Computed values

## rhombohedral Tl₂CdSe₂O₆ (space group R3̄m)
DFT (PBE) results
calculated smallest direct gap: 3.113 eV

## cubic MgSc₂O₄ (space group Fd3̄m)
rVV10 results
calculated smallest direct gap: 3.865 eV

## orthorhombic ordered Ti₀.₇₅Zr₀.₂₅O₂ (space group Pmm2), in the unit cell of Hf₃ZrO₈
DFT (PBEsol) results
calculated smallest direct gap: 2.020 eV

## monoclinic ordered Hf₁.₅Zr₁.₅N₂O₃ (space group Cm), +1% [010] uniaxial strain
TPSS results
calculated smallest direct gap: 3.126 eV

## tetragonal Ga₂AlSb₃ (space group I4̄m2)
PBE0@PBE results
calculated smallest direct gap: 1.297 eV

## rhombohedral dibismuth triselenide, +2% biaxial strain parallel to (0001)
r2SCAN+rVV10 results
calculated smallest direct gap: 0.275 eV
expt.: unstrained Bi2Se3 (R-3m): band gap 0.3 eV (298 K)

## Mg3Zn2O5 (space group C2/m), +1.6% biaxial strain in the (001) plane, other dimensions held
DFT (PBE) results
calculated smallest direct gap: 2.547 eV

## tetragonal ordered Mg₀.₂₅Cd₀.₅Zn₀.₂₅Se (space group I4̄)
revPBE results
calculated smallest direct gap: 1.245 eV

## 4H-carborundum, +1% biaxial strain parallel to (112̄0)
GW (G0W0@PBEsol) results
calculated smallest direct gap: 4.177 eV
expt.: unstrained SiC (cubic, F-43m): smallest direct gap 6.0 eV (300 K)

## orthorhombic TiZr₂O₆ (space group Immm), pressurized to 1.5 GPa
r2SCANh results
calculated smallest direct gap: 3.017 eV

## trigonal MgGeNAs (space group P3m1), in the unit cell of MgGeNSb
HSE06 hybrid DFT results
calculated smallest direct gap: 1.463 eV

## trigonal ordered Cd₀.₂Zn₀.₈S (space group P3m1), +2% (0001) biaxial strain, out-of-plane dimension fixed
r2SCAN meta-GGA results
calculated smallest direct gap: 1.956 eV
expt.: Cd0.2Zn0.8S (alloy, F-43m): band gap 3.25 eV (film, 190 nm, optical absorption)

## rhombohedral AgLiCl₂ (space group R3̄m)
r2SCAN meta-GGA results
calculated smallest direct gap: 3.611 eV

## monoclinic CaCdBr₄ (space group P2/m), +3% [001] uniaxial strain, lateral dimensions fixed
HSE06@PBE results
calculated smallest direct gap: 4.066 eV

## rhombohedral ordered MgSn₀.₅Ge₀.₅O₃ (space group R3)
HSE06@PBE results
calculated smallest direct gap: 5.010 eV

## Sr₅SnO₆, 2D slab
HSE06@PBE results
calculated smallest direct gap: 1.866 eV